DFT results

Within DFT (LDA), SbB2As3 (P-3m1, #164) is found to have a N(E) within ~0.4 eV of E_F of 0.302 states/eV per atom.
Within DFT (PBE), half-Heusler ScPdSb (F-43m) is found to have a calculated density of 6.987 g cm⁻³, an average nearest-neighbor distance ⟨d_NN⟩ of 2.763 Å, a lattice constant a of 6.380 Å and an average distance from the Pd site to its 8 nearest neighbors of 2.763 Å.
Within PET-OMAD-S+D3(BJ) (machine-learned potential), BaMgS2 (R-3m, #166) is found to have a V/N of 23.0 Å³/atom.
Within PBE+U, Ca3MnNiO6 (R-3c, #167) is found to have a V/N of 11.8 Å³/atom.
PtRu2CoSi4 (Pm, #6) was studied in DFT (LDA), where its computed VBM–CBM gap equals 0.00 eV.
A 2D sheet of SnSSe (uniaxial strain ε_yy = +1.5%, y in-plane and ⊥ shortest lattice vector) was studied in DFT (PBE), where its average nearest-neighbor distance ⟨d_NN⟩ equals 2.651 Å, its z_max − z_min of the atomic positions equals 3.057 Å, its min. S–1NN distance equals 2.620 Å, its first-shell S bond distance (max.) equals 2.650 Å and its transverse in-plane strain ε_trans equals -0.348 %.
Ge3Si (P3m1, #156) (-1.5% [0001] uniaxial strain) was studied in DFT (PBEsol), where its minimum optical phonon frequency ω_min at the Γ point (imaginary modes negative) equals 49.17 1/cm.
Within DFT (PBE), FeZnSSe (Cm, #8) (fixed MnZnSSe cell) is found to have a computed VBM–CBM gap of 0.00 eV.
Within DFT (PBEsol), InYO3 (P3m1, #156) (remark: doubtful: the cell is unstable against strain in DFT) is found to have an elastic stiffness constant C11 of 233.9 GPa, an elastic stiffness constant C12 of 171.4 GPa, an elastic stiffness constant C13 of 108.6 GPa, an elastic stiffness constant C33 of 174.2 GPa and an elastic stiffness constant C44 of 59.36 GPa.
A 2D sheet of Bi2Sb4Se6Te3 was studied in DFT (r2SCAN), where its E_vac − E_CBM equals 4.77 eV.
Within DFT (PBE), Pb2SeTe (R-3m, #166) is found to have a computed VBM–CBM gap of 0.63 eV. Experimentally, PbSe0.5Te0.5 (alloy, Fm-3m) has a band gap of 0.3 eV (300 K, optical gap).
Ca2LaRuO6 (R-3, #148) was studied in DFT (r2SCAN), where its magnetic moment equals 0.30 Bohr magnetons per atom.
FePd (iron palladium) (R-3m, #166) was studied in DFT (PBE), where its lattice constant a equals 2.715 Å, its cell parameter along the c axis equals 13.06 Å, its calculated density equals 9.696 g cm⁻³, its average nearest-neighbor distance ⟨d_NN⟩ equals 2.682 Å and its min. NN distance for Pd equals 2.682 Å.
Within DFT (r2SCAN), V3W (Fm-3m, #225) is found to have a minimum optical phonon frequency ω_min at the Γ point (imaginary modes negative) of 203.7 1/cm.
Ga3AlP3As (Cm, #8) (ε_biax = +1% in the (001) plane) was studied in HSE06@PBE, where its computed smallest direct gap equals 1.988 eV.
Within DFT (PBE), Y2GeSiO7 (Cm) is found to have a conduction-band effective mass of 0.48 m_0.